First-principles data

formula & space group & system & lab value & method & remark & result \\
\hline
CaAuSb & F-43m, no. 216 & - & - & r2SCAN & - & energy of formation -0.9 eV per atom \\
ThCuGeN & P4/nmm, no. 129 & (102) surface plane & - & r2SCAN & on (102), with the saddle 0.27 eV below the gas & barrier to splitting gaseous NH3 in r2SCAN 0.00 eV \\
Li9Ir8Al19 & P-31m, no. 162 & (11-23) surface plane & - & r2SCAN & - & surface energy 1.4 J/m² \\
AlSbSi2As8Te6 & R3, no. 146 & (10-17) surface plane & - & r2SCAN+rVV10 & - & surface energy 0.4 J/m² \\
KBa7Bi4Sc4O24 & P-43m & - & - & r2SCAN & - & shear modulus 84 GPa; Young's modulus 208 GPa \\
praseodymium hexaboride (PrB6) & Pm-3m, no. 221 & - & volume 10.00 Å³/atom (diffraction) & r2SCAN & - & volume 10 Å³ per atom \\
tricopper antimonide (Cu3Sb) & P63/mmc, no. 194 & (21-30) surface plane & - & r2SCAN+rVV10 & - & surface energy 1.0 J/m² \\
Rb2Ba3Ag18 & R-3m, no. 166 & - & - & r2SCAN+rVV10 & - & computed band gap 0.0 eV \\
Hf2TaNbC4 & P2/m, no. 10 & Cu at infinite dilution & - & r2SCAN & - & heat of solution of Cu 3.11 eV; heat of solution of Cu at saturation 3.11 eV; change of volume by one atom of Cu 8.8 Å³; excess of the heat at saturation over that from the element 0.00 eV \\
Pr4YAu2Bi & I4/mcm & - & - & r2SCAN+rVV10 & 4f moments left out & net moment 0.0 μB per atom \\
In16Ga15Si2P31 & Pm, no. 6 & - & - & HSEsol & - & energy of formation -0.3 eV per atom \\
ScCu2Ga & P4/mmm & - & - & r2SCAN & - & computed band gap 0.0 eV \\
tristrontium tungstate (Sr3WO6) & R-3, no. 148 & neutral v(O) center, O-rich & - & r2SCAN & - & defect formation energy 6.3 eV \\
RbMoSbO6 & Ima2, no. 46 & (112) surface plane & - & r2SCAN & - & surface energy 0.8 J/m² \\
CuAg3Zn2 & C2/m, no. 12 & - & - & r2SCAN & - & net moment 0.0 μB per atom \\
Ga3Al4SbAs6 & R3, no. 146 & - & - & HSE06 & - & volume 24 Å³ per atom \\